Simulation summary

[r2SCAN] Mg3La4Ag in P4/mmm, neutral Ag vacancy, 32-atom cell, from the pure elements: ΔEf = 1.23 eV
[r2SCAN+rVV10] W2SnTe4Se2, 2D slab (remark: doubtful): electronic DOS in a window of about ±0.4 eV centered on the Fermi energy = 0.366 states/eV per atom
[BEEF-vdW] ilmenite-type ZnSnO3 in R-3, Mn substituting for Sn, 1 in 8: calculated maximum gap around the Fermi energy = 1.718 eV, calculated electronic gap between occupied and empty levels = 1.718 eV; vs experiment: undoped ZnSnO3 (R-3): optical gap = 3.7 eV (at an unstated temperature, by optical absorption)
[HSE06] Ca3PdGa3Ge2 in P-62m, (10-10) surface, 17.9 Å film (remark: doubtful: it includes the strain energy of another functional's geometry): surface energy per unit area = 0.99 J/m^2